Cd3AsCl3 (Pnma): calculated and measured properties

Volume. Calculations give 26.71 Å³/atom with r2SCAN+rVV10. Measurements give 26.93 Å³/atom (diffraction).